YSc2InN4 (Pmm2), -1% biaxial strain in the (001) plane by r2SCAN => computed minimum direct band gap 1.105 eV
zinc diselenite (Pbcn) by HSE06 => computed minimum direct band gap 4.295 eV
alpha-caesium lead bromide by vdW-DF-C09 => computed minimum direct band gap 1.506 eV
ZrPbS4 (P3m1) by PBE0@PBE => computed minimum direct band gap 1.826 eV
scandium orthoaluminate (R32) by GW (G0W0@PBE) => computed minimum direct band gap 7.223 eV
KMgYN2 (P-4m2), pressure: 3 GPa by WC => computed minimum direct band gap 1.744 eV
arsenolite (diarsenic trioxide) by HSE06@PBE => computed minimum direct band gap 5.480 eV [experiment: band gap = 4.0 eV (senarmontite type)]
MgZnSe2 (P3m1), -0.5% uniaxial strain along [1-100] by HSE06+SOC => computed minimum direct band gap 2.489 eV
sinoite (disilicon dinitride oxide) by r2SCAN => computed minimum direct band gap 5.580 eV
Cs2AgGaF6 (Fm-3m) by HSE06 => computed minimum direct band gap 4.729 eV
MgSiAs2 (Pna21), on the lattice of MgSiP2 by HSE03 => computed minimum direct band gap 2.017 eV [experiment: unstrained MgSiAs2 (I-42d): band gap = 1.83 eV]
InGa3P3As (Cm) by LDA => computed minimum direct band gap 0.765 eV
CdZn3Se4 (P3m1) by PBEsol => computed minimum direct band gap 0.821 eV [experiment: CdZn3Se4 (alloy, F-43m): band gap = 2.46 eV (film, 15 K, photoluminescence)]
La2ZnTiO6 (R-3), -3% biaxial strain in the (0001) plane by PBE => computed minimum direct band gap 3.026 eV [experiment: unstrained La2ZnTiO6 (P21/c): band gap = 3.9 eV (powder, diffuse reflectance)]
anatase titanium(IV) oxide, pressure: 4 GPa by GFN1-xTB (tight binding) => computed minimum direct band gap 1.750 eV [experiment: TiO2 (anatase, I41/amd) at ambient pressure: smallest direct gap = 3.5 eV]
Ga2GeSiO7 (Cm), on the lattice of In2GeSiO7 by HSE06@PBE => computed minimum direct band gap 2.991 eV
NaHZnSiO4 (P212121), under biaxial strain of +2.25% in the (100) plane, other dimensions fixed by PBE+D3(BJ) => computed minimum direct band gap 3.506 eV
hafnium dioxide (P42/nmc), (001) biaxial strain, ε = -1% by GW (G0W0@PBE) => computed minimum direct band gap 6.434 eV [experiment: unstrained HfO2 (phase not stated): smallest direct gap = 5.9 eV]
GaInN2 (P-6m2) by r2SCAN => computed minimum direct band gap 0.621 eV [experiment: In0.5Ga0.5N (alloy, wurtzite, P63mc): band gap = 1.75 eV (film, 295 K, optical absorption)]
antifluorite dirubidium oxide (Fm-3m) by PBEsol => computed minimum direct band gap 2.180 eV
rock-salt AgCl (Fm-3m), +2% biaxial strain in the (001) plane, other dimensions held by GW (G0W0@LDA) => computed minimum direct band gap 4.834 eV [experiment: unstrained AgCl (Fm-3m): smallest direct gap = 5.1 eV (roughly, at an unstated temperature, from the absorption edge)]
orthorhombic perovskite barium titanium oxide, uniaxial strain ∥ [010]: +2% by PBE => computed minimum direct band gap 3.069 eV [experiment: unstrained BaTiO3 (P4mm): smallest direct gap = 3.05 eV (298 K, optical absorption)]
CdHgZn2S4 (P3m1), +2% biaxial strain in the (0001) plane by GLLB-SC => computed minimum direct band gap 1.678 eV
Sc2BiSbSe4Te2, 2D form, biaxial in-plane strain ε = -1% by WC => computed minimum direct band gap 1.400 eV